Computed values

Calculations on Li2Be2CTe (space group P4mm, No. 99) (at a pressure of 10 GPa) with PET-OMat-S (machine-learned potential) yield an atomic volume of 11 A^3/atom.
When unstrained C (diamond, Fd-3m) is measured, the smallest direct gap is 7.3 eV (298 K). With GW (G0W0@PBE), we obtain for BC8 C (+2.4% equibiaxial strain in (110)) a calculated lowest direct band-gap energy E_dir of 3.724 eV.
Calculations on Ru3Ir (space group P-3m1, No. 164) (-1% equibiaxial strain in (11-20)) with DFT-PBEsol yield a calculated E_g of 0.0 eV.
With DFT-PBE, we obtain for Ca3Hf3Al2C2 (space group P-4m2, No. 115) a calculated E_g of 0.0 eV.
With DFT-r2SCAN, we obtain for NbSnS2 (space group P6_3/mmc, No. 194) (at a pressure of 3 GPa) a volumetric strain of -3.395 %.
Calculations on ordered In0.25Ga0.5Al0.25Sb (space group Pmm2, No. 25) (uniaxial [100] strain of -0.5%) with DFT-r2SCAN yield a longest In–neighbour distance in the first coordination sphere of 2.801 Å and a mean ε_trans of 0.116 %.
With PET-MAD-S 1.6 (machine-learned potential), we obtain for W2NbGeSi5 (space group I4mm, No. 107) a frequency of the lowest Γ-point optical mode (negative values denote imaginary frequencies) of 109.2 cm-1.
Calculations on Ti2IrCu (space group P21/m) with DFT-r2SCAN yield a formation energy per atom of -0.4 eV per atom.
With PBE+D3(BJ), we obtain for Sc4Se3Te3 (space group P2/m) a formation energy per atom of -1.4 eV per atom.
With SevenNet-0 (machine-learned potential), we obtain for ordered Si0.5Ge2.5P4 (space group Pm, No. 6) a formation energy per atom of 0.1 eV per atom.
In the lab, BP (F-43m) shows a bulk modulus of 172 GPa. With DFT (LDA), we obtain for BP (space group P63/mmc) a K_0 of 75 GPa.
Calculations on a nanosheet of ordered GaSbS1.5TeSe0.5 with DFT-PBEsol yield a calculated lowest direct band-gap energy E_dir of 0.688 eV.
Calculations on BiSb5S6 (space group P3m1, No. 156) with DFT (LDA) (remark: doubtful: it includes the strain energy of another functional's geometry) yield a formation energy per atom of -0.3 eV per atom.
When FeSe2 (Pnnm) is measured, the formation enthalpy is -108.7 kJ/mol (powder, 298.15 K, assessed thermochemical data). With DFT-PBEsol, we obtain for ferroselite (FeSe2) a formation energy per atom of -0.5 eV per atom.
With revPBE, we obtain for Ru3NiSi4 (space group Pm, No. 6) an atomic volume of 14 A^3/atom.
With PET-MAD-S 1.6 (machine-learned potential), we obtain for ordered Ba0.5Sr0.5HfO3 (space group P4/mmm, No. 123) (at a pressure of 3 GPa) an atomic volume of 14 A^3/atom.
Calculations on Pt2MnGa (space group Fm-3m) (on the lattice of Co2MnGa) with DFT-PBE yield a N(E) within ~0.2 eV of E_F of 0.555 states/eV per atom, an average Fermi velocity of 4.732 10⁵ m/s, a spin polarization P close to the Fermi level of -33.56 % and a maximum local spin moment of 3.447 μ_B.
With PBE0@PBE, we obtain for Pb2GaSbO6 (space group P4/mmm, No. 123) (+2% biaxial strain in (100), no Poisson relaxation) a calculated lowest direct band-gap energy E_dir of 2.254 eV.
With DFT-PBE, we obtain for GaScBN3 (space group P3m1, No. 156) (cell parameters taken from GaAlBN3) an average nearest-neighbor distance ⟨d_NN⟩ of 1.725 Å and an avg. NN distance at the Sc site (4 neighbors) of 1.957 Å.
With PBE+D3(BJ), we obtain for ordered GaTe0.25Se0.5S0.25 (space group P3m1, No. 156) (+1.5% equibiaxial strain in (0001)) a lattice strain perpendicular to the (0001) planes of -1.083 %.
As measured, Ag (Fm-3m) at ambient pressure has a volume of 17.05 Å³/atom (293 K, diffraction). Calculations on Ag (space group Fm-3m) (at 6 GPa) with SCC-DFTB (tight binding) yield an atomic volume of 18 A^3/atom.
With DFT-PBE, we obtain for a sheet of AsTaSe4 an average in-plane Young's modulus Y_2D of 45.87 N/m.
With PW91, we obtain for ordered Cd0.5Zn0.5Se (space group P-4m2, No. 115) (remark: without LO-TO splitting) a top zone-centre optical mode of 185 cm-1.
Calculations on NaTaN2 (space group R-3m, No. 166) with DFT-PBE (remark: doubtful) yield a hole conductivity effective mass (directional harmonic mean) of 0.327 m_e.